* MgLi$_{3}$GeP$_{3}$ [C222$_{1}$]: TASK computed direct–fundamental bandgap difference (TASK) 0.09 eV
* HfYN$_{2}$Cl [P3m1]: r2SCAN meta-GGA compression modulus 59 GPa
* Ti$_{5}$SiSb$_{2}$ [I4/mcm]: r2SCAN meta-GGA total magnetic moment per atom 0.00 Bohr magnetons per atom
* Zr4Zn [I4/mmm]: r2SCAN meta-GGA ρ 6.65 g/cc, cohesive energy 4.93 eV per atom, N(E$_{F}$) 1.017 per eV per atom
* PdAg$_{2}$O$_{3}$ [C2/m]: r2SCAN meta-GGA lattice thermal conductivity κ$_{a}$ at 300 K from r2SCAN BTE calculations 2.12 W m⁻¹ K⁻¹, lattice thermal conductivity along the b axis at 300 K (BTE, r2SCAN) 6.25 W m⁻¹ K⁻¹, lattice contribution to the c-axis thermal conductivity at 300 K from Boltzmann transport theory at the r2SCAN level 2.41 W m⁻¹ K⁻¹, phonon mean-free-path at a normalised accumulated thermal conductivity of 0.5 at 300 K (Peierls–Boltzmann equation, r²SCAN) 6.5 nm, isotope-pure κ$_{ph}$ at T = 300 K, averaged over directions (BTE, r2SCAN) 3.62 W m⁻¹ K⁻¹, four-phonon scattering rate of heat-carrying phonons normalized to their total rate at 300 K (Boltzmann equation, r2SCAN functional) 14.7 %
* AlKSb$_{4}$ [Pnma], temperature: 300: r2SCAN+rVV10 lattice contribution to the c-axis thermal conductivity at 300 K from Boltzmann transport theory at the r2SCAN level 0.79 W m⁻¹ K⁻¹
* Pb$_{2}$Na$_{4}$Sb$_{2}$IBr(10$\bar{1}$1) surface [R3m]: r2SCAN+rVV10 (remark: perhaps lowered by a distortion) E$_{surf}$ 0.45 J/m2
* ilmenite-type LiNbO3 [R-3]: r2SCAN meta-GGA ΔE$_{f}$ -2.77 eV per atom [measured: LiNbO3 (rhombohedral, R3c): formation enthalpy -1342 kJ/mol (powder, 298 K, oxide melt solution calorimetry with thermochemical cycle)]
* ZnCd$_{2}$HgSb$_{4}$ [Pc]: r2SCAN meta-GGA LTC in the direction of easiest heat flow at 300 K from the phonon Boltzmann equation at the r2SCAN level 0.41 W m⁻¹ K⁻¹
* GeTe3 [Im-3m]: a learned potential, on a structure that the potential relaxed and DFT didn't volume after relaxation with a machine-learning interatomic potential instead of DFT 28.80 Å3/atom, E$_{f}$ (MLIP energy and geometry, not DFT-relaxed) 0.063 eV per atom, ML-potential decomposition energy (negative if stable, structure relaxed by the potential and not by DFT) 102 meV atom⁻¹
* ThOs2 [P63/mmc]: r2SCAN, from the Fermi surface mean plasma frequency 1.77 eV
* PrNaS$_{2}$ [P4/mmm]: r2SCAN+rVV10 (remark: 4f moments left out) total magnetic moment per atom 0.00 Bohr magnetons per atom
* Y$_{4}$Ba$_{4}$K$_{8}$Se$_{11}$SI$_{3}$Br [P2$_{1}$/m]: HSE06 hybrid DFT computed band gap 2.85 eV
* MnCu$_{2}$Ge [I4/mmm]: r2SCAN meta-GGA hyperbolic window width ΔE 0.00 eV, CIELAB chroma 4, L* colour parameter 81, a* (+ red, − green) 3, color coordinate b* 3, plasma energy (minimum over polarisation directions) 6.13 eV
* Li2Y2MgHfZr3N8 [P3m1]: r2SCAN meta-GGA total magnetic moment per atom 0.00 Bohr magnetons per atom
* ScGe [Cmcm], spin-orbit: if heavy: phonons alone in r2SCAN, at 300 K intrinsic (phonon-limited) resistivity ρ$_{e}$-ph at T = 300 K (r²SCAN plus SOC correction, if any) 21.77 μΩ·cm, r2SCAN electron mean free path at 300 K, including any spin-orbit correction 8.3 nm